First-principles data

## (101)-oriented PdFeOTe surface (P4/nmm, No. 129), 3.5 Å thick film
HSE06 results
remark: doubtful: it includes the strain energy of another functional's geometry
surface formation energy: 0.3 J m⁻²

## MnC₂N₂S₂ (P1̄, No. 2), Va_{S}×, 28 atoms per supercell
r2SCAN+rVV10 results
theoretical largest spacing between adjacent energy levels near the Fermi level: 2.118 eV
theoretical E_LUMO − E_HOMO: 2.118 eV
experiment: undoped MnC2N2S2 (C2/m): band gap 4.2 eV (powder, diffuse reflectance)

## LaNiCu11 (P-1)
r2SCAN results
lattice constant a: 4.814 Å
cell length b: 6.364 Å
c-axis lattice parameter: 6.489 Å

## Ni2CuIn (I-4m2), (100) surface, 7.5 Å film
r2SCAN results
theoretical Eg: 0.0 eV

## MoIr3Al2 (P4/mmm), (110) surface, 6.1 Å film
HSE06 results
remark: doubtful: it includes the strain energy of another functional's geometry
surface formation energy: 2.8 J m⁻²

## lead tin sulfide (Pb₃SnS₄) (P2₁/m, No. 11), (010) face, 8.3 Å thick film
HSEsol results
conduction band minimum below the vacuum level: 3.2 eV

## LiH₂SeI (Pmma, No. 51), Va_{I}×, 40 atoms per supercell
mBJ results
net spin magnetization integrated over the cell: 1 μ_B
highest spin magnetic moment among all atomic sites: 0.299 μ_B

## (112̄0)-oriented Ba₂AuO₂Br surface (R3̄m, No. 166), 8.6 Å thick film
PBEsol results
theoretical direct band gap: 2.147 eV